Formula, Symmetry, Case, Method, Calculated smallest direct gap [eV], expt.
K2HgO2, I4/mmm, -, DFT-LDA, 2.293, -
LuRbS2, "R-3m, No. 166", lattice fixed to that of RbLaS2, HSE, 3.882, -
rhombohedral AlF3, -, pressure: 2.5 GPa, DFT-LDA, 8.386, AlF3 (R-3c) at ambient pressure: band gap = 11.0 eV (approximate value)
delafossite CuLaO2, "R-3m, No. 166", -, GGA-PBEsol, 2.398, -
F6K2NaSc, "Fm-3m, No. 225", lattice fixed to that of K2NaAlF6, optB88-vdW, 7.440, -
layered CoLiO2, "R-3m, No. 166", -, HSE, 4.176, -
cristobalite-type BO4P, "I-4, No. 82", -, GGA-PBEsol, 7.499, -
YBi2O4F, P4/mmm, -, HSE06@PBE, 2.543, -
cubic ILi, -, uniaxial [001] strain of +2%, PBE0, 6.034, unstrained ILi (Fm-3m): optical gap = 5.94 eV (lowest exciton peak)
zinc-blende GaAs, F-43m, -, GW (G0W0@PBEsol), 1.306, "band gap = 1.42 eV (sphalerite, 298 K)"
vacancy-ordered double perovskite Cl6Cs2Pb, -, -, GLLB-SC, 3.082, -
Al3NP2, "P3m1, No. 156", -, HSE, 0.844, -
ordered Al0.5Ga0.5N, "P-4m2, No. 115", -, HSE06@PBE, 4.056, -
calcite (CCaO3), -, -, HSE06@PBE, 7.382, -
cubic CdF2, -, pressure: 3 GPa, PBE0@PBE, 6.508, CdF2 (Fm-3m) at ambient pressure: smallest direct gap = 8.7 eV
dolomite CaMgC2O6, R-3, -, GGA-PBEsol, 5.475, -
ordered Mg0.5Zn0.5Se, "R-3m, No. 166", uniaxial [0001] strain of -2.4%, GGA-PBE, 0.530, -
ordered In0.5Sc0.5N, "P3m1, No. 156", -, GGA-PBE, 1.526, -
MgAgAs-type AuScSn, -, -, optB88-vdW, 1.318, -
TeZn, -, pressure: 1.5 GPa, GW (G0W0@PBE), 2.430, TeZn (F-43m) at ambient pressure: band gap = 2.26 eV (bulk)
MgLi2O2, P-3m1, -, PBE+D3(BJ), 5.286, -
N2ScY, "P3m1, No. 156", -, DFT-LDA, 1.876, -
tetragonal GeO2, -, -, GW (G0W0@PBE), 3.631, band gap = 4.6 eV (rutile)
AlN, -, pressure: 2 GPa, HSE, 5.652, "AlN (2H, P63mc) at ambient pressure: band gap = 6.2 eV (300 K)"
GaIn2P3, P3m1, -, HSE, 1.443, -
3C-CSi, "F-43m, No. 216", (001) plane strained biaxially by -2.4%, GW (G0W0@PBE), 5.620, "unstrained CSi (3C, F-43m): smallest direct gap = 6.0 eV (298 K)"
O3PbTi, "P4mm, No. 99", -, r2SCAN0, 4.536, -
OZn, "F-43m, No. 216", (001) plane strained biaxially by +2.25%, optB88-vdW, 0.794, "unstrained OZn (zinc blende, F-43m): band gap = 3.27 eV"
rock-salt CaTe, Fm-3m, at 6 GPa, HSE, 3.292, -
BGeLiO4, "I-4, No. 82", (001) plane strained biaxially by +1.6%, r2SCAN+rVV10, 5.546, -
BN, F-43m, +3.6% uniaxial strain along [001], GW (G0W0@PBE), 10.66, "BN (hexagonal (h-BN), P63/mmc): smallest direct gap = 6.45 eV (film, doped, 300 K, photocurrent excitation spectroscopy)"
antifluorite Na2Se, "Fm-3m, No. 225", -, HSE06@PBE, 2.961, -